Computed values

Q: What does MACE-MPA-0 (machine-learned potential) give for TaNO in C2/m (+1.6% uniaxial strain along [100])?
A: The V/N is 13.9 Å^3/atom.
Experiment gives unstrained TaNO (C2/m) a volume of 13.51 Å³/atom (diffraction).

Q: What does PBE give for ScLiC2 in P4/nmm?
A: The V/N is 10.8 Å^3/atom.

Task: estimate the PBE+D3(BJ) result for VAsBr in P3m1 (+2% uniaxial strain along [1-100]).
Answer: magnetic moment 0.28 μ_B/atom

Task: estimate the PBE result for TiO2 in Pnma (+0.75% shear strain between [100] and [010]).
Answer: me* 2.03 m_0
Measurements on unstrained TiO2 (anatase, I41/amd) find an electron mass of 1 m_e (smallest effective mass, slightly oxygen-deficient).

Q: What does r²SCAN give for ordered Y2Ga0.5Al0.5Sb3 in Pm?
A: The V/N is 30.3 Å^3/atom.

Q: What does r²SCAN give for TiTaVSi6 in P2?
A: The V/N is 13.7 Å^3/atom.

Task: estimate the PET-MAD-S 1.6 (machine-learned potential) result for Ta3Ga2 in P4/mbm.
Answer: V/N 16.5 Å^3/atom

Q: What does rSCAN give for LiCu2 in P6/mmm?
A: The electronic density of states near the Fermi level (within about 0.2 eV) is 0.278 states/eV per atom.

Q: What does PET-MAD-S 1.6 (machine-learned potential) give for ZrTaTi2Si4 in Pmm2 (remark: without LO-TO splitting)?
A: The highest-frequency Γ mode without LO–TO splitting is 402 cm⁻¹.

Task: estimate the r²SCAN result for Hf4Ti3N7 in C2/m (+2% uniaxial strain along [010]).
Answer: V/N 10.9 Å^3/atom

Q: What does PBE give for Zn2NBr in Pnma (-2.4% biaxial strain in the (100) plane)?
A: The longest N–X distance (X = first-shell neighbor) is 1.951 angstrom and the perpendicular strain ε⊥ along the (100) normal is 1.956 %.

Task: estimate the optB88-vdW result for PbSnO2 in P4mm.
Answer: second-order elastic constant C11 67.66 GPa, second-order elastic constant C12 72.00 GPa, second-order elastic constant C13 13.76 GPa, second-order elastic constant C33 21.50 GPa and second-order elastic constant C44 16.78 GPa

Q: What does r²SCAN give for In2Ga3AlP6 in Cm?
A: The minimum first-shell coordination distance d_min of Al is 2.392 angstrom and the longest Al–X distance (X = first-shell neighbor) is 2.730 angstrom.

Task: estimate the PBEsol result for Ca2Ni6P5 in I4/mmm (+3% uniaxial strain along [001]).
Answer: unit cell dimension a 3.794 angstrom, cell length c 24.30 angstrom, density 5.574 g/cm^3, avg. NN distance rNN 2.359 angstrom, minimum first-shell coordination distance d_min of Ca 2.923 angstrom and longest Ca–X distance (X = first-shell neighbor) 3.064 angstrom

Q: What does MACE-MPA-0+D3(BJ) (machine-learned potential) give for MgZnSe2 in P3m1?
A: The V/N is 24.5 Å^3/atom.

Q: What does B3LYP give for Sn4S5Se3 in P3m1 (-4.5% biaxial strain in the (0001) plane)?
A: The calculated direct band gap is 1.632 eV.
Measurements on unstrained SnS1.25Se0.75 (alloy, P-3m1) find an optical gap of 1.71 eV (300 K, piezoreflectance).

Task: estimate the WC result for W4FeNiB4 in C2/m (remark: doubtful: it includes the strain energy of another functional's geometry).
Answer: ΔHf -0.48 eV atom⁻¹

Task: estimate the PET-OMat-S (machine-learned potential) result for ordered Sn0.3Si0.7 in R3m (-2.4% biaxial strain in the (0001) plane) (remark: without LO-TO splitting).
Answer: highest-frequency Γ mode without LO–TO splitting 470 cm⁻¹

Task: estimate the LDA result for platinum monosilicide in P63mc (remark: doubtful).
Answer: electronic density of states near the Fermi level (within about 0.2 eV) 0.320 states/eV per atom and mean Fermi velocity ⟨vF⟩ 9.444 10⁵ m/s

Task: estimate the MACE-MPA-0 (machine-learned potential) result for ordered Mg0.5Zn0.5O in P3m1 (at 5 GPa).
Answer: V/N 11.8 Å^3/atom

Task: estimate the r²SCAN result for CoNi3 in R-3m (-1.5% uniaxial strain along [0001]).
Answer: electronic density of states near the Fermi level (within about 0.2 eV) 1.063 states/eV per atom, mean Fermi velocity ⟨vF⟩ 3.424 10⁵ m/s, electron spin polarization in an energy window around EF -74.24 % and maximum atom-resolved spin moment 1.882 μB
Measurements on unstrained CoNi3 (Fm-3m) find an ordered moment of 1.9 μB (for Co, neutron diffraction).

Task: estimate the optB88-vdW result for B2 TiRh.
Answer: V/N 14.9 Å^3/atom
Measurements on TiRh (P4/mmm) find a volume of 14.95 Å³/atom (diffraction).

Task: estimate the PBEsol result for B2 CoFe (-3.6% biaxial strain in the (001) plane).
Answer: magnetic moment 2.17 μ_B/atom
Measurements on unstrained CoFe (Pm-3m) find a saturation moment per atom of 2.42 μB (ordered alloy).

Q: What does LDA give for germanium-I?
A: The calculated Vickers hardness (empirical relation) is 7.329 GPa, the longitudinal sound velocity vl (polycrystalline) is 5.052 km s⁻¹, the transverse sound velocity vt of the polycrystalline aggregate is 3.018 km s⁻¹ and the elastic-constant Debye temperature TD is 351.6 K.
In experiments on it, the Knoop hardness is 780 kgf/mm² (diamond, 300 K), the longitudinal speed of sound is 5.18 km/s (293 K), the transverse speed of sound is 3.1 km/s (293 K) and the Debye temperature is 360 K (3-layer polytype, calorimetric, fitted where Cm = half of 3R).